Computed values

In the lab, CN (Pbca) shows a highest zone-centre phonon of 2340 cm⁻¹ (20 K, Raman spectroscopy). According to r2SCAN, CN in Pnnm (remark: without LO-TO splitting) has a highest zone-center phonon frequency of 1351 cm-1. At the r2SCAN level, Mg$_{2}$Pb$_{2}$S$_{3}$Se in R3m (remark: without LO-TO splitting) shows a highest zone-center phonon frequency of 339 cm-1. According to PET-MAD-S 1.6 (machine-learned potential), Ni$_{3}$AgAu$_{2}$In$_{6}$ in R$\bar{3}$ ((0001) biaxial strain, ε$_{∥}$ = +4.5%, ε$_{⊥}$ = 0) (remark: without LO-TO splitting) has a highest zone-center phonon frequency of 197 cm-1. At the HSE06 level, AgIn$_{2}$BiI$_{6}$ in R3 (remark: without LO-TO splitting) shows a highest zone-center phonon frequency of 117 cm-1. At the r2SCAN level, Al$_{3}$B$_{2}$P$_{5}$ in R3m (remark: without LO-TO splitting) shows a highest zone-center phonon frequency of 718 cm-1. According to PBEsol, HgSiF$_{6}$ in R$\bar{3}$ (using the HgGeF$_{6}$ cell parameters) (remark: without LO-TO splitting) has a highest zone-center phonon frequency of 662 cm-1. At the HSE06 level, Zn$_{2}$HgAsI$_{3}$ in Pm (remark: without LO-TO splitting) shows a highest zone-center phonon frequency of 253 cm-1. According to PBEsol, Al3NP2 in P3m1 (at 10 GPa) (remark: without LO-TO splitting) has a highest zone-center phonon frequency of 715 cm-1.